Measurements on unstrained VMoO5 (P4/n) find an optical gap of 0.9 eV (direct allowed plot, lower of two edges, photoacoustic spectroscopy).
Task: estimate the PBEsol result for tetragonal VMoO5 in I4mm (on the lattice of NbMoO5).
Answer: calculated band gap 0.00 eV

Q: What does PBEsol give for monoclinic MgSn2ZnTe4 in Pm (at 3 GPa)?
A: The volume is 29.8 Å³/atom.

Task: estimate the PBEsol result for orthorhombic GeTi3O8 in Cmmm.
Answer: density 4.698 g/cm³, mean distance to the nearest neighbour 1.921 Å, lattice constant a 6.434 Å, lattice constant b 6.443 Å, lattice constant c 5.870 Å and mean distance from the Ti site to its 6 nearest neighbours 1.954 Å

Q: What does PBEsol give for a free-standing 2D crystal of PbCdBr4 (+1% biaxial strain in its plane)?
A: The mean distance to the nearest neighbour is 2.822 Å, the height between the outermost atoms is 3.243 Å, the shortest distance from Br to its first shell of neighbours is 2.770 Å and the longest distance from Br to its first shell of neighbours is 3.026 Å.

Q: What does r²SCAN give for rhombohedral CdMnSSe in R3m (+2% biaxial strain in the (0001) plane)?
A: The net moment is 0.00 μB/atom.

Q: What does r²SCAN give for cubic perovskite LaCuO3 (started as Pm-3m)?
A: The density is 7.329 g/cm³, the mean distance to the nearest neighbour is 2.081 Å, the lattice constant a is 3.843 Å and the shortest distance from Cu to another atom is 1.921 Å.

Task: estimate the PBEsol result for HfZr2NbO8 in Pmm2 (+3% uniaxial strain along [100]) (remark: doubtful).
Answer: density of states within about 0.4 eV of the Fermi level 0.257 states/eV per atom

Q: What does PBEsol give for CrMoB8 in C2/m?
A: The density of states within about 0.2 eV of the Fermi level is 0.104 states/eV per atom.

Q: What does PBEsol give for trigonal GeVCSn in P3m1?
A: The density is 5.951 g/cm³, the mean distance to the nearest neighbour is 2.120 Å, the lattice constant a is 3.423 Å, the lattice constant c is 6.992 Å and the mean distance from the V site to its first shell of neighbours is 1.908 Å.

Q: What does PBE give for orthorhombic TiSiCSn in Pmm2?
A: The volume is 17.6 Å³/atom.

Q: What does PBEsol give for tetragonal InGa2ScN4 in P-42m (-1% uniaxial strain along [100])?
A: The volume is 13.0 Å³/atom.

Q: What does PBE give for tetragonal AlTi2VO8 in I-4?
A: The calculated band gap is 1.50 eV.

Q: What does PBEsol give for rock-salt HfC in Fm-3m?
A: The volume is 12.2 Å³/atom.

Q: What does PBEsol give for NiSb2 in Pnnm (-0.8% biaxial strain in the (010) plane) (remark: without LO-TO splitting)?
A: The top optical phonon is 248 cm-1.

Q: What does PBE give for AlNbO4 in P-4m2 (remark: doubtful)?
A: The hole mass (harmonic mean over directions) is 1.070 m_e.

Task: estimate the r²SCAN result for tetragonal Ga3AsSb2 in I-4m2.
Answer: volume 26.8 Å³/atom

Q: What does r²SCAN give for CuAlTi2O6 in R3 (+2.4% biaxial strain in the (0001) plane) (remark: without LO-TO splitting)?
A: The top optical phonon is 694 cm-1.

Q: What does LDA give for TiPtSe2Te2 in P-3m1 (at 2 GPa)?
A: The density of states within about 0.2 eV of the Fermi level is 0.663 states/eV per atom and the largest spin moment on one atom is 0.060 μB.

In the lab, TaN (P6/mmm) shows a volume of 11.31 Å³/atom (diffraction).
Q: What does PET-OMat-S (machine-learned potential) give for hexagonal TaN in P63/mmc?
A: The volume is 10.9 Å³/atom.

Task: estimate the PBE result for monoclinic Pd2GeBi in Cm (-0.5% uniaxial strain along [100]).
Answer: lattice constant a 7.018 Å, lattice constant b 8.529 Å, lattice constant c 5.434 Å, density 10.58 g/cm³, mean distance to the nearest neighbour 2.714 Å and shortest distance from Ge to its first shell of neighbours 2.633 Å

Task: estimate the PW91 result for cubic NbMoCo4 in F-43m.
Answer: density of states within about 0.2 eV of the Fermi level 1.797 states/eV per atom

In the lab, Ni3In2S2 (R-3m) shows a = 5.37, c = 13.53 Å (shandite, 300 K, hexagonal setting, X-ray diffraction).
Task: estimate the PBE result for rhombohedral Ni3In2S2 in R-3m.
Answer: lattice constant a 5.433 Å, lattice constant c 13.64 Å, density 6.712 g/cm³ and mean distance to the nearest neighbour 2.332 Å

Task: estimate the MACE-MPA-0 (machine-learned potential) result for orthorhombic Co3Ni2Si10 in Immm (+2% biaxial strain in the (001) plane).
Answer: energy relative to the unstrained cell 9.438 meV/atom and mean in-plane stress, positive in tension 5.452 GPa

Task: estimate the PBE result for orthorhombic SnGe2SiO8 in Pmmm (+0.75% biaxial strain in the (001) plane) (remark: doubtful).
Answer: static permittivity 18.6

Task: estimate the PBE result for a free-standing 2D crystal of Hf2TaSe6 (+1.6% biaxial strain in its plane).
Answer: density of states within about 0.2 eV of the Fermi level 0.357 states/eV per atom, energy relative to the unstrained cell 4.750 meV/atom and mean in-plane stress, positive in tension 1.291 N/m

Q: What does PBE give for orthorhombic Y3FeAs3 in Cmce?
A: The energy of formation is -1.13 eV/atom.

Task: estimate the AM05 result for trigonal In2AlP2As in P3m1.
Answer: hole mass (harmonic mean over directions) 0.139 m_e

When YP (Fm-3m) is measured, the volume is 22.69 Å³/atom (diffraction).
Task: estimate the PBE result for cubic YP in F-43m.
Answer: volume 31.1 Å³/atom

Q: What does LDA give for monoclinic NiCu4 in C2/m (-0.5% biaxial strain in the (100) plane)?
A: The volume is 10.7 Å³/atom.

Q: What does PBEsol give for hexagonal NiSi in P63/mmc (started as NiAs type)?
A: The density of states within about 0.2 eV of the Fermi level is 0.422 states/eV per atom and the energy relative to the P213 structure is 20.96 meV/atom.

Task: estimate the PBE result for trigonal GaB5P6 in P31m.
Answer: density 3.290 g/cm³, mean distance to the nearest neighbour 2.007 Å, lattice constant a 5.736 Å, lattice constant c 5.484 Å and mean distance from the B site to its 4 nearest neighbours 1.996 Å

Q: What does PBE give for tetragonal VNbO4 in I-4m2 (spins alternating (101) planes) (remark: doubtful: it includes the strain energy of another functional's geometry)?
A: The energy relative to the ferromagnetic start is 94.56 meV per V atom.